compound & space group & system & lab value & theory & remark & volume [Å3/atom] \\
\hline
V3Al & Pm-3n & +0.5% biaxial strain in the (001) plane & - & DFT (r2SCAN) & - & 14 \\
hexagonal Mg$_{4}$RhPdGe$_{2}$ & P$\bar{6}$m2, #187 & - & - & DFT (PBEsol) & - & 17 \\
monoclinic bismuth diselenide & C2/m, #12 & uniaxially strained by -3.6% along [010] & - & GFN1-xTB (tight binding) & - & 23 \\
orthorhombic CH$_{3}$SiNO & Pnma, #62 & -1% equibiaxial strain in (001) & - & HSE06+D3 & - & 13 \\
Fe5Co3PtNi & P4mm & -1% uniaxial strain along [110] & - & MACE-MPA-0 (machine-learned potential) & doubtful: it relaxed to a cell whose proportions differ from the given one's by over 8% & 12 \\
monoclinic Rb$_{3}$NaAg$_{2}$Bi$_{2}$ & Pm, #6 & - & - & DFT (LDA) & - & 33 \\
orthorhombic magnesium aluminum oxide & Cmcm, #63 & - & MgAl2O4 (Fd-3m): volume = 9.87 Å³/atom (diffraction) & DFT (PBEsol) & - & 9 \\
Ca3ZnO & Pm-3m & +1% biaxial strain in the (110) plane & - & hybrid DFT (HSE06) & - & 23 \\
SrNiAgSi & R3m & - & - & SevenNet-l3i5 (machine-learned potential) & - & 21 \\
orthorhombic C$_{4}$H$_{6}$O$_{2}$ & Fdd2, #43 & pressurized to 2 GPa & - & rVV10 & - & 8 \\
C12H16Cl2AuN4O2 & P-1 & pressure: 2 GPa & - & r²SCAN+D4 & - & 9 \\
tetragonal MoMnIr$_{2}$ & P4/mmm, #123 & - & - & MACE-MPA-0 (machine-learned potential) & - & 14 \\
Co4CuIn5 & P4/mmm & - & - & PET-OMat-S (machine-learned potential) & - & 16 \\
tetragonal TaIr$_{3}$Al$_{2}$ & P4/mmm, #123 & pressurized to 5 GPa & - & DFT (PBEsol) & - & 14 \\
rhombohedral In$_{4}$NAs$_{2}$Sb & R3m, #160 & - & - & DFT (r2SCAN) & - & 27 \\
NiAs-type NbS & P63/mmc & - & volume = 15.42 Å³/atom (diffraction) & PET-MAD-S 1.6 (machine-learned potential) & - & 16 \\
tetragonal Rb$_{2}$CdGeSe$_{4}$ & I$\bar{4}$, #82 & - & - & PET-MAD-S 1.6 (machine-learned potential) & - & 32 \\
orthorhombic TiNbAl$_{6}$ & Cmme, #67 & pressurized to 2 GPa & - & MACE-MPA-0 (machine-learned potential) & - & 15 \\
monoclinic ordered W$_{0.6}$Mo$_{0.4}$N & Cm, #8 & -0.5% equibiaxial strain in (001) & - & DFT (PBEsol) & - & 10 \\
tetragonal cesium tin tribromide & - & +1.5% equibiaxial strain in (001) & - & hybrid DFT (HSE06) & - & 41 \\
tetragonal Pd$_{4}$CuAgSn$_{2}$ & P4/nmm, #129 & - & - & DFT (r2SCAN) & - & 16 \\
TiV4Nb & F-43m & - & - & hybrid DFT (HSE06) & - & 15 \\
orthorhombic Co$_{4}$PtFe & Pmm2, #25 & - & - & DFT (PBEsol) & - & 11 \\
monoclinic CdAl$_{4}$As$_{2}$P$_{2}$S & Pm, #6 & -0.75% equibiaxial strain in (001) & - & DFT (r2SCAN) & - & 22 \\